Calculated properties

DFT-PBEsol predicts that LT-GePtTi (-3% biaxial strain in the (110) plane) has a theoretical Eg (direct) of 1.650 eV.
DFT (LDA) predicts that tetragonal BiIn (P4/nmm) has an electronic density of states near the Fermi level (within about 0.2 eV) of 0.265 states/eV per atom.
hybrid DFT (HSE06) predicts that trigonal HfMnSb₂ (P3̄m1) has a theoretical band gap Eg of 0.00 eV.
DFT (r2SCAN) predicts that WC-type NV has a bulk elastic modulus of 356 GPa. Measurements on NV (Fm-3m) find a bulk modulus of 268 GPa (single crystal, film, Voigt-Reuss-Hill average of measured single-crystal elastic constants).
BEEF-vdW predicts that monoclinic ordered In₀.₂₅Ga₀.₇₅P₀.₇₅Sb₀.₂₅ (Pm) has a theoretical band gap Eg of 0.00 eV.
AM05 gives cubic Ba₃OZn (Pm3̄m) a V/N of 31.5 A^3/atom.
DFT (r2SCAN) predicts that tetragonal AlCo₂Ge₅Ni₄ (I4/mmm) has a ρ of 8.421 g/cm³, an avg. NN distance rNN of 2.498 angstrom, a length of lattice vector a of 4.093 angstrom, a lattice parameter c of 17.48 angstrom and an average nearest-neighbor distance at the 14-coordinate Co site of 2.683 angstrom.
PBEsol+D3(BJ) predicts that SrSn3O4 (P-62c) (on the lattice of BaSn3O4) has a theoretical band gap Eg of 1.84 eV.